DFT results

PBEsol predicts that a freestanding sheet of germanium diiodide (remark: without LO-TO splitting) has a highest optical phonon frequency at Γ of 182 1/cm. PBE gives Sr2Ta2Ir4Ga (C2/m) an avg. NN distance at the Ta site (5 neighbors) of 2.620 Å. rigid-ion Morse (force field) gives MgZnSiGeO6 (R3, no. 146) ([0001] axis strained uniaxially by +0.5%) a strain energy E_s of 0.226 meV per atom and a uniaxial stress (tension positive) of 1.539 GPa. AM05 gives ZrTiSiGe (Pm, no. 6) an average DOS within approximately ±0.2 eV of the Fermi level of 0.276 states/eV per atom. r2SCAN+SOC gives LiAgAsCl (Pmmn) (remark: doubtful: the k-mesh, or the interpolation on it, may be too coarse) an average DOS within approximately ±0.2 eV of the Fermi level of 0.213 states/eV per atom. PBEsol predicts that Ni2AgSn (Fm-3m) (remark: without LO-TO splitting) has a highest optical phonon frequency at Γ of 210 1/cm. PBEsol predicts that ScInAl2N4 (P3m1, no. 156) has a harmonic average of the effective mass of holes over crystal directions of 0.581 m₀, an isotropic shear modulus μ (Hill approximation) of 63.21 GPa, a polycrystalline Young's modulus (Hill) of 168.1 GPa, a second-order elastic constant C11 of 265.5 GPa and a second-order elastic constant C12 of 113.1 GPa. PET-OMat-S (machine-learned potential) predicts that Ta5Ge3 (I4/mcm, no. 140) ([110] axis strained uniaxially by +1%) has a strain energy E_s of 1.491 meV per atom and a uniaxial stress (tension positive) of 2.823 GPa. PBE+D3(BJ) predicts that MoSSe (P-3m1, no. 164) ([0001] axis strained uniaxially by +1.5%) has a strain energy E_s of 0.583 meV per atom and a uniaxial stress (tension positive) of 0.840 GPa. PBE predicts that SrMnBi2 (I-4m2, no. 119) ([110] axis strained uniaxially by +2.25%) has a largest on-site spin moment of 3.799 μB. In experiments on SrMnBi2 (I4/mmm), the ordered moment is 3.75 μB (for Mn, at 10 K, by neutron diffraction, on a single crystal). PBEsol gives Zr6FeTe2 (P-62m) an average DOS within approximately ±0.2 eV of the Fermi level of 0.855 states/eV per atom. PBE gives Li3LaPAs (P3m1, no. 156) a second-order elastic constant C13 of 22.78 GPa, a second-order elastic constant C33 of 118.0 GPa, a second-order elastic constant C44 of 41.96 GPa, a polycrystalline Poisson's ratio ν (Hill average) of 0.195, an aggregate compressional wave velocity V_P of 5.257 km/s and a polycrystalline transverse sound velocity of 3.236 km/s. PBE gives TaWN2 (P-6m2, no. 187) (at the lattice parameters of TaNbN2) a mean distance to the closest neighbouring atom of 2.231 Å and an avg. NN distance at the W site (6 neighbors) of 2.226 Å. PBE+SOC predicts that wurtzite cadmium telluride has a second-order elastic constant C44 of 10.87 GPa, a polycrystalline Poisson's ratio ν (Hill average) of 0.335, an aggregate compressional wave velocity V_P of 3.068 km/s, a polycrystalline transverse sound velocity of 1.528 km/s and a θ_D from the mean sound velocity of 154.2 K. In the lab, CdTe (F-43m) shows a longitudinal speed of sound of 3.08 km/s and a Debye temperature of 158 K. In the lab, CdTe (zincblende, F-43m) shows a Poisson's ratio of 0.41 and a transverse speed of sound of 1.7 km/s (300 K). PBEsol predicts that ZrTi3Nb2N6 (P4/mmm, no. 123) has an average DOS within approximately ±0.4 eV of the Fermi level of 0.426 states/eV per atom. PBEsol predicts that LaAlO3 (P3m1) (remark: doubtful: the cell is unstable against strain in DFT) has a second-order elastic constant C11 of 149.5 GPa, a second-order elastic constant C12 of 160.5 GPa, a second-order elastic constant C13 of 67.94 GPa, a second-order elastic constant C33 of 89.90 GPa and a second-order elastic constant C44 of 30.12 GPa. PBE gives Ta2NbCN2 (Imm2, no. 44) (biaxially strained by +2% in the (001) plane) a calculated E_g of 0.00 eV. PBEsol gives PbLaScO4 (I4mm) (+3% uniaxial strain along [001]) an electron effective mass m* of 0.42 m₀. LAK gives Pb2Ir2O5 (P4/mmm) an average DOS within approximately ±0.2 eV of the Fermi level of 0.300 states/eV per atom, a spin polarisation in the vicinity of the Fermi level of -66.74 % and a largest on-site spin moment of 0.973 μB. PBE gives HoMn16Co12 (I-43m, no. 217) a cell volume per atom of 11.4 A^3/atom. PBE+D3(BJ) predicts that γ-copper(I) bromide (F-43m, no. 216) ([111] axis strained uniaxially by -1%) has a cell volume per atom of 22.7 A^3/atom. Measurements on unstrained CuBr (F-43m) find a volume of 23.09 Å³/atom (diffraction). PBE predicts that AlIn2GaO6 (R3, no. 146) (biaxially strained by -4.5% in the (0001) plane) has a cell volume per atom of 10.7 A^3/atom. GFN1-xTB (tight binding) gives Ge5Si7 (P3m1, no. 156) (biaxially strained by -0.5% in the (10-10) plane) a calculated E_g of 0.19 eV. PBEsol predicts that a freestanding sheet of Sc2PCl2I (+3% in-plane biaxial strain) has an electron affinity χ of 3.68 eV. PBE+U gives Li6VCr2F18 (P-3m1) a largest on-site spin moment of 2.030 μB. PBEsol gives PbWO5 (Amm2) (on the lattice of GeWO5) a mean distance to the closest neighbouring atom of 1.856 Å and an avg. NN distance at the Pb site (5 neighbors) of 1.968 Å. PBE gives Er3SmFe8As8 (P4/mmm, no. 123) a formation energy of -0.62 eV atom⁻¹. r²SCAN gives Pb2ZrNbO6 (P4/mmm, no. 123) (biaxially strained by +2% in the (001) plane) a unit-cell edge length a of 5.930 Å, a c-axis length of 4.063 Å, a density of 8.073 g/cm^3, a mean distance to the closest neighbouring atom of 2.214 Å, a minimum distance from O to its nearest neighbors of 2.032 Å and a longest O bond length in the first coordination shell of 2.149 Å. r²SCAN gives GeSc3SbSe7 (P3m1, no. 156) an electron effective mass m* of 1.45 m₀. r²SCAN predicts that cobalt (Fm-3m, no. 225) has an average DOS within approximately ±0.2 eV of the Fermi level of 0.657 states/eV per atom, a Fermi velocity averaged over the Fermi surface of 5.416 10⁵ m/s, a spin polarisation in the vicinity of the Fermi level of -60.72 % and a largest on-site spin moment of 1.938 μB. In the lab, Co (cubic close-packed (fcc), nanocrystalline, Fm-3m) shows an ordered moment of 1.8 μB (film, 21.6 nm, for Co, 300 K, SQUID magnetometry). PBE0@PBE predicts that Mg2SSe (P-4m2, no. 115) ([110] axis strained uniaxially by -0.5%) has a calculated E_g of 4.48 eV. LDA gives BaVSe3 (P63/mmc, no. 194) (FM state) a net magnetic moment μ of 0.15 μB per atom.